First-principles data

| formula | space group | case | method | remark | result | expt. |
|---|---|---|---|---|---|---|
| rock-salt zinc telluride | Fm-3m | - | PBEsol | - | crystal density 7.082 g/cc; average nearest-neighbor distance 2.828 Å; lattice parameter a 5.656 Å; mean bond length between the Zn site and its 6 nearest neighbours 2.828 Å | ZnTe (cubic, F-43m): density = 5.51 g/cm³ (298 K) |
| TiPtS2Se2 | P3m1 | - | PBE+D3(BJ) | - | crystal density 6.413 g/cc; average nearest-neighbor distance 2.451 Å; lattice parameter a 3.542 Å; length of lattice vector c 22.16 Å; mean bond length between the Ti site and its 6 nearest neighbours 2.505 Å | - |
| InGaAl2Se6 | Cm | - | PBE | - | crystal density 4.575 g/cc; average nearest-neighbor distance 2.467 Å; lattice parameter a 18.71 Å; lattice parameter b 3.816 Å; length of lattice vector c 7.394 Å; β (conventional cell) 101.7 ° | - |
| In2NAs | Pmn21 | - | r²SCAN | - | crystal density 6.270 g/cc; average nearest-neighbor distance 2.290 Å; lattice parameter a 3.849 Å; lattice parameter b 6.950 Å; length of lattice vector c 6.307 Å; mean bond length between the As site and its 7 nearest neighbours 3.083 Å | - |
| TiSiC2 | P63mc | - | PBEsol | - | crystal density 3.595 g/cc; average nearest-neighbor distance 1.912 Å; lattice parameter a 3.222 Å; length of lattice vector c 10.27 Å; mean bond length between the Ti site and its 4 nearest neighbours 2.001 Å | - |
| strontium magnesium tetrafluoride (SrMgF4) | P4/nmm | - | PBEsol | - | crystal density 4.030 g/cc; average nearest-neighbor distance 2.299 Å; lattice parameter a 3.750 Å; length of lattice vector c 11.01 Å; mean bond length between the Mg site and its 8 nearest neighbours 2.237 Å | SrMgF4 (Cmcm): density = 3.9 g/cm³ (X-ray density, X-ray powder diffraction) |
| zirconium(IV) silicate (ZrSiO4) | F-43m | P = 1.5 GPa | PBEsol | - | crystal density 2.211 g/cc; average nearest-neighbor distance 1.670 Å | ZrSiO4 (zircon (high), I41/amd) at ambient pressure: density = 4.68 g/cm³ |
| InGaSn2O6 | R3 | - | PBE | - | crystal density 6.552 g/cc; average nearest-neighbor distance 2.095 Å; lattice parameter a 5.576 Å; length of lattice vector c 14.63 Å; mean bond length between the In site and its 3 nearest neighbours 2.162 Å | - |
| B2 PdAl | Pm-3m | - | PBEsol | - | crystal density 7.834 g/cc; average nearest-neighbor distance 2.638 Å; lattice parameter a 3.047 Å; mean bond length between the Al site and its 8 nearest neighbours 2.638 Å | density = 7.812 g/cm³ (cubic, phase stable above 1128 K, X-ray), a = 3.05 Å (CsCl type) |
| Ba2ZnGeO5 | Pmm2 | - | r²SCAN | - | crystal density 5.828 g/cc; average nearest-neighbor distance 2.036 Å; lattice parameter a 3.739 Å; lattice parameter b 8.922 Å; length of lattice vector c 4.208 Å; mean bond length between the Zn site and its 4 nearest neighbours 1.987 Å | - |
| ordered LaSb0.25P0.75 | Pm-3m | - | PBE | - | crystal density 5.392 g/cc; average nearest-neighbor distance 3.095 Å; lattice parameter a 6.191 Å; mean bond length between the P site and its 6 nearest neighbours 3.095 Å | - |
| palladium (Pd) | - | - | PBEsol | - | crystal density 12.15 g/cc; average nearest-neighbor distance 2.740 Å; lattice parameter a 3.874 Å; mean bond length between the Pd site and its 12 nearest neighbours 2.740 Å | density = 12 g/cm³ (cubic, 293 K), a = 3.891 Å |
| ordered Si0.5Sn0.5 | F-43m | - | PBE | - | crystal density 4.373 g/cc; average nearest-neighbor distance 2.626 Å; lattice parameter a 6.064 Å; mean bond length between the Sn site and its 4 nearest neighbours 2.626 Å | - |
| GdCu | Pm-3m | - | PBE | - | crystal density 8.461 g/cc; average nearest-neighbor distance 3.042 Å; lattice parameter a 3.512 Å; mean bond length between the Gd site and its 8 nearest neighbours 3.042 Å | a = 3.518 Å (polycrystal, 295 K, powder X-ray diffraction) |
| Sr2AlMnO5F | Pmmm | - | PBEsol | not the ground state | crystal density 5.451 g/cc; average nearest-neighbor distance 2.034 Å; lattice parameter a 3.770 Å; lattice parameter b 3.814 Å; length of lattice vector c 7.546 Å; mean bond length between the Al site and its 6 nearest neighbours 1.892 Å | - |
| MoTi2N3 | P-3m1 | - | PBE | - | crystal density 6.628 g/cc; average nearest-neighbor distance 2.126 Å; lattice parameter a 2.989 Å; length of lattice vector c 7.568 Å | - |
| Ge3Hf3N8 | R-3m | - | PBEsol | - | crystal density 8.847 g/cc; average nearest-neighbor distance 1.971 Å; lattice parameter a 6.148 Å; length of lattice vector c 14.89 Å; mean bond length between the Hf site and its 6 nearest neighbours 2.153 Å | - |
| alpha-zirconium | - | - | PBE | - | crystal density 6.474 g/cc; average nearest-neighbor distance 3.189 Å; lattice parameter a 3.232 Å; length of lattice vector c 5.172 Å; mean bond length between the Zr site and its 12 nearest neighbours 3.211 Å | density = 6.49 g/cm³ (hcp, 298 K), a = 3.22, c = 5.2 Å (hcp) |
| LaPd | Cmcm | - | PBEsol | - | crystal density 8.304 g/cc; average nearest-neighbor distance 3.004 Å; lattice parameter a 3.923 Å; lattice parameter b 10.91 Å; length of lattice vector c 4.583 Å; mean bond length between the Pd site and its 9 nearest neighbours 3.052 Å | a = 3.947, b = 11.036, c = 4.663 Å (Guinier powder diffraction, on the paper's own axes) |
| Ga8N7As | F-43m | - | PBE | - | crystal density 5.800 g/cc; average nearest-neighbor distance 2.015 Å; lattice parameter a 9.424 Å; mean bond length between the N site and its 4 nearest neighbours 2.015 Å | - |
| InGa2Bi3 | P3m1 | - | PBEsol | - | crystal density 7.223 g/cc; average nearest-neighbor distance 2.768 Å; lattice parameter a 4.560 Å; length of lattice vector c 11.25 Å; mean bond length between the Bi site and its 4 nearest neighbours 2.801 Å | - |
| Co2Fe3 | R-3m | - | PBE | - | crystal density 8.232 g/cc; average nearest-neighbor distance 2.498 Å; lattice parameter a 2.558 Å; length of lattice vector c 30.47 Å; mean bond length between the Fe site and its 12 nearest neighbours 2.539 Å | - |
| alpha-calcium metal | - | -1% [001] uniaxial strain | PBE | - | crystal density 1.578 g/cc; average nearest-neighbor distance 3.898 Å; shortest Ca–X distance (X in the first shell) 3.898 Å; longest Ca–neighbour distance in the first coordination sphere 3.926 Å; average transverse strain 0.434 % | unstrained Ca (α, Fm-3m): density = 1.55 g/cm³ (300 K) |
| W3Nb2 | I4/mmm | - | PBEsol | - | crystal density 15.01 g/cc; average nearest-neighbor distance 2.755 Å; lattice parameter a 3.188 Å; length of lattice vector c 16.05 Å; mean bond length between the Nb site and its 8 nearest neighbours 2.789 Å | - |